Calculated properties

- orthorhombic WFePt$_{2}$ (space group Pmmn, #59): r2SCAN largest atomic moment 2.73 μB, magnetisation 0.42 T, size of the spin polarisation at Fermi level 1 %, lead of parallel spins over the best other order 29 meV per magnetic atom
- rhombohedral Ca$_{2}$Fe$_{2}$O$_{5}$ (space group R$\bar{3}$m, #166): r2SCAN+U largest atomic moment 3.70 μB, magnetisation 0.00 T, lead of parallel spins over the best other order -123 meV per magnetic atom; vs observed: Ca2Fe2O5 (Pnma): ordered moment = 4.5 μB (for Fe, 4.2 K)
- orthorhombic LiMgPt$_{2}$Ru$_{3}$IrO$_{16}$ (space group Imm2, #44): r2SCAN largest atomic moment 1.01 μB, magnetisation 0.00 T, lead of parallel spins over the best other order -12.9 meV per magnetic atom
- rhombohedral K$_{3}$LaIr$_{6}$O$_{19}$ (space group R3, #146): r2SCAN largest atomic moment 0.45 μB, magnetisation 0.00 T, size of the spin polarisation at Fermi level 0.00 %, lead of parallel spins over the best other order -6 meV per magnetic atom
- orthorhombic Ac$_{2}$Co (space group Pnma, #62): r2SCAN largest atomic moment 1.42 μB, magnetisation 0.00 T, size of the spin polarisation at Fermi level 0.00 %, lead of parallel spins over the best other order -33 meV per magnetic atom
- black dioptase (CuSiO$_{3}$) (space group R$\bar{3}$, #148): r2SCAN largest atomic moment 0.67 μB, magnetisation 0.00 T, lead of parallel spins over the best other order -22 meV per magnetic atom
- rhombohedral Re$_{3}$Co (space group R$\bar{3}$m, #166): r2SCAN largest atomic moment 0.74 μB, magnetisation 0.12 T, size of the spin polarisation at Fermi level 40 %, lead of parallel spins over the best other order 11 meV per magnetic atom
- monoclinic Cs$_{15}$Ca$_{16}$CrI$_{16}$Br$_{32}$ (space group Cm, #8): r2SCAN0 (remark: the magnetic order is undecided) largest atomic moment 4.37 μB, magnetisation 0.02 T
- triclinic Ba$_{16}$AuZr$_{3}$O$_{24}$ (space group P$\bar{1}$, #2): r2SCAN0 (remark: the magnetic order is undecided) largest atomic moment 0.34 μB, magnetisation 0.01 T
- orthorhombic Co$_{2}$SiN$_{3}$ (space group Cmc2$_{1}$, #36): r2SCAN largest atomic moment 2.11 μB, magnetisation 0.00 T, size of the spin polarisation at Fermi level 0.00 %, lead of parallel spins over the best other order -243 meV per magnetic atom
- orthorhombic BaY$_{2}$MnO$_{5}$ (space group Pnma, #62): r2SCAN+U largest atomic moment 3.95 μB, magnetisation 0.00 T, lead of parallel spins over the best other order -2 meV per magnetic atom
- Nb3Co2Au3 (space group P2/m): r2SCAN largest atomic moment 1.64 μB, magnetisation 0.00 T, size of the spin polarisation at Fermi level 0.00 %, lead of parallel spins over the best other order -29 meV per magnetic atom
- monoclinic MnAl$_{7}$Nb$_{8}$O$_{31}$F (space group Pm, #6): r2SCAN0 (remark: the magnetic order is undecided) largest atomic moment 4.00 μB
- LiGdAg₁₅In₁₅Se₁₆S₁₆ (space group P2, #3): r2SCAN+rVV10 (remark: the magnetic order is undecided) largest atomic moment 6.97 μB, magnetisation 0.05 T, lead of parallel spins over the best other order 0.0 meV per magnetic atom
- rhombohedral CrSiTe$_{3}$ (space group R$\bar{3}$, #148): r2SCAN+rVV10 largest atomic moment 3.20 μB, magnetisation 0.25 T, lead of parallel spins over the best other order 1 meV per magnetic atom; vs observed: ordered moment = 2.86 μB (layered rhombohedral, single crystal, for Cr, 2 K, dc magnetization), saturation moment per atom = 0.6 μB (layered van der Waals honeycomb, single crystal, 2 K, isothermal magnetization)
- Cr2O3 (space group R-3c): r2SCAN largest atomic moment 2.35 μB, magnetisation 0.00 T, lead of parallel spins over the best other order -72 meV per magnetic atom; vs observed: ordered moment = 2.76 μB (corundum, for Cr)